First-principles data

Compound; Space group; Functional; Remark; Result; experimental value
SnGe3(SeO3)8; No. 148; r²SCAN+rVV10; -; volume per atom 13.4 Å³ per atom; -
BaSn2As2; No. 166; rev-vdW-DF2; -; "calculated monolayer E_g,dir − E_g 0.00 eV; IP of the freestanding monolayer 4.50 eV; vacuum level difference across the freestanding monolayer 0.00 eV; calculated E_g(monolayer) − E_g(bulk) 0.74 eV; 2D magnetization M_2D of a freestanding layer 0 μB per nm²"; -
(101)-oriented ZnGeSe3 surface; No. 17; r2SCAN meta-GGA; -; surface energy γ 0.45 J/m2; -
K2ZnSnTe4; No. 121; r²SCAN+rVV10; -; calculated direct gap E_g^dir 1.13 eV; -
LiTiAs; No. 194; r2SCAN meta-GGA; -; "largest site-resolved magnetic moment 1.08 Bohr magnetons; J_s 0.37 T; abs(P(E_F)) 52 %; energy of the lowest non-ferromagnetic order relative to the ferromagnetic state 12 meV per magnetic atom"; -
Ce7Cu2O16; No. 70; r²SCAN+U; the magnetic order is undecided; magnetic moment 0.00 μ_B/atom; -
PbO; No. 63; HSE06 hybrid DFT; -; calculated band gap E_g 2.77 eV; PbO (tetragonal alpha-PbO (litharge), P4/nmm): band gap 1.8 eV (single crystal, reflectivity)
LaTiClF6; No. 62; r2SCAN meta-GGA; -; "density 3.80 g/cm^3; formation energy ΔE_cp relative to the most competing phases 10 meV per atom; cohesion energy 5.49 eV atom⁻¹"; -